SnSb2Te4 [R-3m] by r²SCAN+rVV10 -> calculated least direct gap 0.34 eV
LiAlGe2N4 [Pc] by HSE06 -> calculated least direct gap 4.59 eV, calculated band gap with spin-orbit coupling 4.59 eV
Se3O4 [P3121] by HSE06 -> calculated least direct gap 2.38 eV, calculated band gap with spin-orbit coupling 2.16 eV
Mg2ZnO3 [Fddd] by HSE06 -> calculated least direct gap 4.96 eV
gallium arsenate (GaAsO4) [P2_1/c, No. 14] by HSE06 -> calculated least direct gap 3.21 eV
silica (SiO2) [R-3, No. 148] by HSE06 -> calculated least direct gap 7.64 eV; vs expt.: SiO2 (P42/mnm): optical gap 8.75 eV (single crystal, 290 K, optical absorption threshold)
LiMgN [Pnma] by HSE06 -> calculated least direct gap 3.48 eV; vs expt.: LiMgN (alloy, Fm-3m): band gap 3.3 eV
CuMgBeAlS4 [Pc, No. 7] by HSEsol -> calculated least direct gap 4.04 eV, density 2.91 g/cm³, energy above competing phases 34 meV/atom
Rb2CuNbTe4 [Fddd, No. 70] by HSE06 -> calculated least direct gap 1.80 eV, calculated band gap with spin-orbit coupling 1.65 eV
Na2SnGeP2 [Pmc2_1, No. 26] by HSE06 -> calculated least direct gap 1.07 eV
WMoO6 [P2_1/c, No. 14] by HSE06 -> calculated least direct gap 2.87 eV
HZO (HfZrO4) [P2_1, No. 4] by r2SCAN -> calculated least direct gap 4.33 eV
Fe3Al2Si3 [P-1] by HSE06 -> calculated least direct gap 1.16 eV; vs expt.: band gap 0.18 eV (polycrystal, Arrhenius plot of resistivity)
Ra2Ba2O(O2)3 [Pmma, No. 51] by r²SCANh -> calculated least direct gap 3.87 eV, density 6.69 g/cm³, energy above competing phases 21 meV/atom
Mg2PtO4 [Cm] by HSE06 -> calculated least direct gap 2.80 eV, calculated band gap with spin-orbit coupling 2.68 eV
Ag2SnSe2S [Cmc2_1, No. 36] by HSE06 -> calculated least direct gap 0.88 eV
Cu2B3N3I2 [P321] by HSE06 -> calculated least direct gap 3.34 eV, calculated band gap with spin-orbit coupling 3.07 eV
BeZnSi2As4 [I-4, No. 82] by HSE06 -> calculated least direct gap 1.76 eV
orthorhombic cesium tin bromide by HSE06+D3 -> calculated least direct gap 1.22 eV, calculated band gap with spin-orbit coupling 0.89 eV, density 4.35 g/cm³, energy above competing phases -1 meV/atom
magnesium antimonate (MgSb2O6) [P-31m, No. 162] by HSE06 -> calculated least direct gap 4.31 eV; vs expt.: MgSb2O6 (P42/mnm): optical gap 4.3 eV (powder, optical)
Li5Mo3O12 [P-1, No. 2] by r²SCAN+U -> calculated least direct gap 1.11 eV
Ag2Au3Sc5O10 [Cmcm] by HSE06 -> calculated least direct gap 3.28 eV, calculated band gap with spin-orbit coupling 3.10 eV
Rb2VPN4 [F-43m, No. 216] by r2SCAN -> calculated least direct gap 1.86 eV, calculated band gap with spin-orbit coupling 1.47 eV
SiAs2O5 [Cmc2_1, No. 36] by HSEsol -> calculated least direct gap 5.41 eV, calculated band gap with spin-orbit coupling 5.16 eV, density 3.23 g/cm³, energy above competing phases 38 meV/atom